{"formula": "rhombohedral Pb7S3SeTe3", "sg": "R3m, no. 160", "xc": "SevenNet-0 (machine-learned potential)", "formation energy from the elements [eV per atom]": -0.49}
{"formula": "tetragonal Al3CuCo3Ag", "sg": "P4mm, no. 99", "xc": "r2SCAN", "ρ [g cm⁻³]": 6.814, "mean distance to the closest neighbouring atom [angstrom]": 2.518, "unit-cell parameter a [angstrom]": 3.039, "unit-cell edge length c [angstrom]": 11.33, "mean bond length between the Ag site and its 14 nearest neighbours [angstrom]": 2.894}
{"formula": "tetragonal AlFe2Ti", "sg": "P4/mmm, no. 123", "case": "(100) plane strained biaxially by -0.75%", "xc": "EAM (force field)", "average volume per atom [A^3/atom]": 13.8}
{"formula": "monoclinic PbHgCu2Se2Te2", "sg": "C2, no. 5", "case": "-1% axial strain in the [001] direction", "xc": "PBEsol", "electronic DOS in a window of about ±0.2 eV centered on the Fermi energy [states/eV per atom]": 0.269, "E_strain [meV per atom]": 0.248, "uniaxial stress (tension positive) [GPa]": -0.269}
{"formula": "rhombohedral Cd2Hg5Te7", "sg": "R-3m, no. 166", "case": "in the Hg5Zn2Te7 lattice", "xc": "BEEF-vdW", "calculated E_g [eV]": 0.00}
{"formula": "tetragonal Nb5Ba2O9", "sg": "P4/mmm, no. 123", "case": "(100) plane strained biaxially by +1.5%", "xc": "r2SCAN+D3(BJ)+SOC", "average volume per atom [A^3/atom]": 13.6, "experiment": "unstrained Nb5Ba2O9 (P4/mmm): volume = 13.29 Å³/atom (diffraction)"}
{"formula": "urea phase IV (CH4N2O)", "case": "under 2 GPa pressure", "xc": "rVV10", "lowest zone-center optical phonon frequency (negative if imaginary) [cm-1]": 96.77}
{"formula": "B-tantalum pentoxide", "case": "(100) plane strained biaxially by +1%", "xc": "BEEF-vdW", "remark": "doubtful", "electron band mass [mₑ]": 1.42}